## Ni2CuSn in Fm-3m
DFT (PBE) results
volume: 13.8 Å³/atom
measured: volume 13.05 Å³/atom (diffraction)